Simulation summary

Compound; Space group; System; Theory; Remark; Result; experiment
Pd4PtAg4; No. 139; -; HSE; -; atomic volume 16.0 A^3/atom; -
SnSb2O6; No. 15; -; mBEEF; -; atomic volume 12.9 A^3/atom; -
Sr2PtPd3; No. 166; -; MACE-MPA-0 (machine-learned potential); -; atomic volume 20.8 A^3/atom; -
ScTaO4; No. 119; -2.25% [001] uniaxial strain; OFR2; -; atomic volume 13.0 A^3/atom; -
Sc3Ru2Pt; No. 65; -; r²SCAN+rVV10; -; atomic volume 16.5 A^3/atom; -
ordered AlP0.75As0.25; No. 115; -0.8% [100] uniaxial strain; r²SCAN; -; atomic volume 21.0 A^3/atom; -
ordered ZnS0.5Se0.25Te0.25; No. 82; -; HSE; -; computed direct band gap 2.557 eV; -
Ca2OTe; No. 122; at the lattice parameters of Cd2OTe; r²SCAN; -; lowest zone-center optical phonon frequency (negative if imaginary) -51.30 cm-1; -
ZnSnSbP; Cc; -; GGA-PBEsol; -; formation energy -0.08 eV/atom; -
spinel ZnGa2O4; No. 227; +1.5% [110] uniaxial strain; SevenNet-0+D3(BJ) (machine-learned potential); without LO-TO splitting; highest Γ-point phonon frequency 668 cm-1; unstrained ZnGa2O4 (Fd-3m): highest zone-centre phonon 714 cm⁻¹ (Raman)
RbLiTeF6; P312; -; PBEsol+D3; -; me* 1.45 m_0; -
ordered Mg0.5Cd0.5S; No. 166; -; evGW0@PBEsol; -; computed direct band gap 3.030 eV; -
Ti4MoPd3; No. 123; -; HSE; -; density of states within about 0.2 eV of the Fermi energy 0.752 states/eV per atom; -
AlB3P3As; Pm; -; optB88-vdW; -; formation energy -0.20 eV/atom; -
Ga7AlAs7Sb; R3m; -; GGA-PBEsol; -; bulk modulus 66 GPa; -
AuInSn; No. 131; -; MS-B86bl; -; atomic volume 24.3 A^3/atom; -